Calculated properties

## orthorhombic TiTaCo₄Pt₂ [Pmm2, orthorhombic], neutral Co vacancy defect (VCo) (site 4 of 4), 32 atoms per supercell
DFT (r2SCAN) results
remark: doubtful
average DOS within approximately ±0.4 eV of the Fermi level: 0.484 states/eV per atom
spin polarization ratio near the Fermi energy: -57.95 %
M_tot per cell: 9.944 μ_B
largest single-site spin moment (m_max): 1.676 μ_B

## triclinic In₃Ga₃AlAs₇ [P1, triclinic], neutral Al antisite on the As site (AlAs) (site 5 of 7), relative to the pure elements, supercell of 28 atoms
DFT (LDA) results
remark: doubtful: it includes the strain energy of another functional's geometry
ΔE_f: 2.17 eV

## orthorhombic Ca₈MgZn₅ [Amm2, orthorhombic]
DFT (r2SCAN) results
mean Zn–neighbor distance (12 nearest neighbors): 3.255 Å

## hexagonal Ti₄CuGaN₂ [P-6m2, hexagonal], Au atom occupying a Cu lattice site (AuCu), 1 of 4 replaced
GAM results
substitutional energy: -0.73 eV

## InAl6P4As3 [R3m], Si substituting for P (site 3 of 4), 1 in 12
DFT (r2SCAN) results
calculated largest gap near E_F: 1.449 eV
calculated gap between the highest occupied and lowest unoccupied levels: 0.000 eV

## rhombohedral Sc₃InC [R-3m, rhombohedral]
WC results
remark: doubtful: the average over energy may be far from the value at the Fermi level itself, and can even change the other way
average DOS within approximately ±0.4 eV of the Fermi level: 0.342 states/eV per atom

## triclinic Rh₆Bi₃Te₈Se [P1, triclinic], intermediate defect pair
hybrid DFT (HSE06) results
calculated gap between the highest occupied and lowest unoccupied levels: 0.133 eV

## hexagonal Au₂ZnGa₂ [P6₃/mmc, hexagonal], Cd atom occupying an Au lattice site (CdAu), 1 of 12 replaced
DFT (r2SCAN) results
average DOS within approximately ±0.4 eV of the Fermi level: 0.335 states/eV per atom

## monoclinic In₃Ga₅P₇As [Cm, monoclinic], Ge atom occupying a Ga lattice site (GeGa) (site 2 of 5), 1 of 10 replaced
SCAN+rVV10 results
remark: doubtful: the moment doesn't fit the electron count, so bands are partly filled on this k-mesh
M_tot per cell: 0.575 μ_B
largest single-site spin moment (m_max): 0.079 μ_B

## tetragonal MgLaPtGe₂ [I-4m2, tetragonal], neutral La vacancy defect (VLa), 25 atoms per supercell
DFT (r2SCAN) results
mean radial displacement of the defect's first coordination shell (positive outward): -0.017 Å
maximum host-atom displacement: 0.207 Å

## BaCaBiBr [R-3m], (10-11) surface, 4.5 Å film
DFT (r2SCAN) results
EA: 2.48 eV

## monoclinic Mg₂Hg₂SeS₃ [Pm, monoclinic]
mBEEF results
remark: doubtful
directionally averaged hole effective mass (harmonic mean): 0.701 mₑ

## tetragonal Y₄Rh₃Au [P4/mmm, tetragonal], La atom occupying an Y lattice site (LaY) (13-fold site), 1 of 16 replaced
DFT (r2SCAN) results
unit-cell parameter a: 3.447 Å
lattice parameter c: 14.10 Å
avg. dopant–NN distance (13 neighbors): 3.236 Å
ΔV_atom/V_atom: 0.998 %

## cubic TiRuFeGe [F-43m, cubic], (110) surface plane, film 4.2 angstroms in thickness
r2SCAN+rVV10 results
remark: doubtful
calculated bandgap energy: 0.00 eV

## orthorhombic ScTi₃ [Pmmn, orthorhombic]
DFT (LDA) results
calculated bandgap energy: 0.00 eV

## Sc₃NiAl₃Si₂, thin (10-10)-oriented layer, ca. 11 Å thick, in the ordered crystal's own setting, outermost Sc sites occupied by Mg
DFT (LDA) results
work function: 4.08 eV

## monoclinic Y₃Co₂Sn₃ [C2/m, monoclinic]
SG4 results
average DOS within approximately ±0.2 eV of the Fermi level: 0.664 states/eV per atom

## HfZr4NbN6 [P3m1], P substituting for N (site 6 of 6), 1 in 18
optB88-vdW results
average DOS within approximately ±0.4 eV of the Fermi level: 0.339 states/eV per atom

## rhombohedral barium bismuth oxide [R3, rhombohedral], P atom occupying a Bi lattice site (PBi) (site 2 of 2), 1 of 8 replaced
WC results
calculated largest gap near E_F: 1.637 eV
calculated gap between the highest occupied and lowest unoccupied levels: 1.637 eV

## monoclinic Fe₂Zr₂CSi₂ [C2/m, monoclinic], (100) surface plane, film 7.9 angstroms in thickness
DFT (r2SCAN) results
remark: doubtful
average DOS within approximately ±0.2 eV of the Fermi level: 0.510 states/eV per atom
spin polarization ratio near the Fermi energy: 8.67 %
largest single-site spin moment (m_max): 2.353 μ_B

## tetragonal KNaMg₂P₂ [P4mm, tetragonal], As atom occupying a P lattice site (AsP) (site 2 of 2), 1 of 8 replaced
DFT (r2SCAN) results
unit-cell parameter a: 4.396 Å
lattice parameter c: 7.302 Å
avg. dopant–NN distance (4 neighbors): 2.685 Å
ΔV_atom/V_atom: 0.925 %

## RhNiCu2 [R-3m], (11-20) surface, 7.7 Å film
DFT-PBEsol results
surface formation energy: 2.26 J/m²

## rhombohedral Mg₄Pt₂Ag [R-3m, rhombohedral], neutral Ag vacancy defect (VAg), relative to the pure elements, supercell of 28 atoms
vdW-DF2 results
remark: doubtful: it includes the strain energy of another functional's geometry
ΔE_f: 0.03 eV

## cubic Ti₃In [Pm-3m, cubic]
vdW-DF3-opt2 results
remark: doubtful
average Fermi velocity: 1.959 10⁵ m/s

## monoclinic LuSeO₃F [P2₁/m, monoclinic], (010) surface plane, film 3.4 angstroms in thickness
DFT-PBEsol results
EA: 2.61 eV

## 1T-TaS2 [P-3m1], sheet, 1 layer
r2SCAN+D3(BJ) results
energy of cleavage: 0.46 J/m²

## AlP₃, thin (10-11)-oriented layer, around 10 angstroms thick, outermost aluminum swapped out for indium
HISS results
calculated bandgap energy: 0.88 eV

## orthorhombic LaCoGe₂ [Cmcm, orthorhombic]
r2SCAN+rVV10 results
remark: doubtful: it includes the strain energy of another functional's geometry
E_form: -0.68 eV atom⁻¹

## triclinic bismuth orthoniobate, Sr atom occupying a Bi lattice site (SrBi) (6-fold site), Sr doping level: 12.5%
DFT (r2SCAN) results
calculated largest gap near E_F: 2.984 eV
calculated gap between the highest occupied and lowest unoccupied levels: 0.000 eV
measured: BiNbO4 (P-1): optical gap = 3.36 eV (at an unstated temperature, by diffuse reflectance, on a polycrystal)

## orthorhombic Co₄PtNi₃ [Pmma, orthorhombic], Zn atom occupying a Ni lattice site (ZnNi) (site 3 of 3), 1 of 12 replaced
DFT (r2SCAN) results
unit-cell parameter a: 8.211 Å
lattice parameter b: 5.011 Å
lattice parameter c: 4.457 Å
avg. dopant–NN distance (12 neighbors): 2.583 Å
ΔV_atom/V_atom: 0.825 %

## triclinic CaHBr₂ [P-1, triclinic], Cl atom occupying a Br lattice site (ClBr) (site 2 of 2), 1 of 16 replaced
DFT-PBEsol results
substitutional energy: -0.38 eV

## NaAgGaAlO4 [I-4]
hybrid DFT (HSE06) results
E_form: -1.99 eV atom⁻¹